{"formula": "Be2AlF7(0001) surface", "sg": "R-3", "xc": "r²SCAN", "remark": "may be polar", "surface energy γ [J/m2]": 1.96}
{"formula": "Sc3Pd2Au4(110) surface", "sg": "I4/mmm", "xc": "r²SCAN", "surface energy γ [J/m2]": 1.21}
{"formula": "α-Hg2MoO4", "sg": "C2/c", "xc": "r²SCAN", "G [GPa]": 18, "elastic modulus [GPa]": 49}
{"formula": "Cd2GeSiP4", "sg": "I-4", "xc": "DD-r2SCANH with spin-orbit coupling", "calculated bandgap energy [eV]": 2.10}
{"formula": "TiTaN2", "sg": "P63/mmc", "xc": "PBEsol", "ρ [g/cm³]": 10.79, "E_compound − E_competing phases [meV per atom]": 49, "N(EF) [per eV per atom]": 0.61}
{"formula": "sulvanite Cu3VS4", "sg": "P-43m", "case": "element: V", "xc": "r2SCAN+U+V", "mean Hubbard parameter U from r2SCAN linear-response calculations [eV]": 5.51, "metal–ligand ⟨V⟩ (LR, r2SCAN) [eV]": 0.27}
{"formula": "KHgCl3", "sg": "Pnma", "xc": "r2SCAN+rVV10", "ρ [g/cm³]": 4.42, "E_compound − E_competing phases [meV per atom]": -18, "atomisation energy per atom [eV per atom]": 2.58}
{"formula": "FeSbAs", "sg": "Pmn21", "xc": "r²SCAN", "enthalpy of formation [eV per atom]": -0.01}
{"formula": "ErCoGa", "sg": "Pnma", "xc": "r²SCAN", "mean atomic volume [Å³ per atom]": 17.5, "experimental value": "volume = 17.64 Å³/atom (diffraction)"}
{"formula": "AgRhS2", "sg": "R-3m", "xc": "r²SCAN", "mean atomic volume [Å³ per atom]": 19.3}
{"formula": "antifluorite Mg2Sn", "sg": "Fm-3m", "case": "(111) surface", "xc": "r2SCAN+rVV10", "ionization potential [eV]": 3.41}
{"formula": "KNiF5", "sg": "P21/c", "xc": "r²SCAN", "mean atomic volume [Å³ per atom]": 13.2}